Simulation summary

Ti3Mn3SiAs2 (space group P-62m) by r²SCAN => volume 14.7 Å³/atom
CuNb5Pt4 (space group P4/mmm, No. 123) by r²SCAN => volume 15.9 Å³/atom
Ir3La4 (space group C2/m, No. 12) by r²SCAN => volume 28.7 Å³/atom
RbTlBr2Cl (space group I4/mcm) by r2SCAN+rVV10 => volume 34.9 Å³/atom
barium monogermanide (space group Cmcm, No. 63) by r²SCAN => volume 33.1 Å³/atom [expt.: volume = 32.45 Å³/atom (diffraction)]
BaS4Sn2 (space group Pnma, No. 62) by r2SCAN+rVV10 => volume 31.4 Å³/atom
Er2N4TbY (space group P2/m, No. 10) by r²SCAN => volume 14.4 Å³/atom
F2HTl (space group I4/mcm, No. 140) by r²SCAN => volume 15.3 Å³/atom
Ag3Cu2Sr (space group P6/mmm, No. 191) by r²SCAN => volume 19.3 Å³/atom
AcGa3Sr (space group Cmcm, No. 63) by r²SCAN => volume 28.1 Å³/atom
CuLaPd2 (space group Pnma, No. 62) by r²SCAN => volume 18.7 Å³/atom
Cl2I2NiTl2 (space group Fmmm, No. 69) by r2SCAN+U+rVV10 => volume 33.2 Å³/atom